DFT-PBEsol predicts that a L11 NiCu(11-20) slab (3.7 Å thick film) has an average distance from each atom to its closest neighbor of 2.368 Å, a film thickness t from the outermost nuclear positions of 2.425 Å and a shortest nearest-neighbor distance of 2.252 Å.
DFT-PBE gives TaTi (Pm-3m, cubic) a density of states N(E) averaged over approximately E_F ± 0.4 eV of 1.831 states/eV per atom and a ΔE_mix vs. Im-3m Ta and Im-3m Ti of 55.56 meV/atom.
HSE06@PBE gives the (010) surface of TlGaAlP3 (Imm2) (8.0 Å film) an ionization energy of 5.6 eV.
revTPSS predicts that TaWTi6C8 (P2/m, monoclinic) (remark: doubtful: it includes the strain energy of another functional's geometry) has a formation energy from the elements of -0.9 eV/atom.
DFT-PBEsol gives a Si2CGe(11-20) slab (P3m1, trigonal) (6.8 Å thick film) an average distance from each atom to its closest neighbor of 2.052 Å, a film thickness t from the outermost nuclear positions of 6.970 Å and a shortest nearest-neighbor distance of 1.795 Å.
WC gives a BaNi2AsP(100) slab (I4mm, tetragonal) (7.9 Å thick film) (remark: doubtful: it includes the strain energy of another functional's geometry) a γ_surf of 0.8 J m-2.
DFT-r2SCAN gives a MgZn3O4(010) slab (Cm, monoclinic) (6.5 Å thick film) (remark: doubtful: it includes the strain energy of another functional's geometry) a γ_surf of 1.3 J m-2.
GFN1-xTB (tight binding) gives HfGeSi4N8 (I-4, tetragonal) (remark: doubtful) a harmonic mean of the directional hole effective masses of 6.498 m0.
DFT-PBE gives In2GaPAs2 (P3m1) a length of lattice vector a of 4.217 Å, a c-axis lattice parameter of 10.39 Å, a volumetric mass density of 4.985 g/cc, an average distance from each atom to its closest neighbor of 2.557 Å and a shortest nearest-neighbor distance of 2.487 Å.
DFT-r2SCAN gives Cd2ZnSTe2 (Imm2, orthorhombic) a mean atomic volume of 29 Å^3/atom.
In experiments on PtTe2 (1T, P-3m1), the work function is 4.65 eV (single crystal, (001) face, ultraviolet photoelectron spectroscopy). DFT-PBEsol gives a 1T-platinum ditelluride(11-20) slab (10.1 Å thick film) a work function Φ of 4.8 eV.
DFT-PBE gives a neutral indium-site vacancy in Cu2InAlO4 (Pnnm, orthorhombic) (32-atom supercell) a mean outward relaxation of the nearest neighbours around the defect of 0.094 Å and a maximum atomic displacement in the host lattice of 0.105 Å.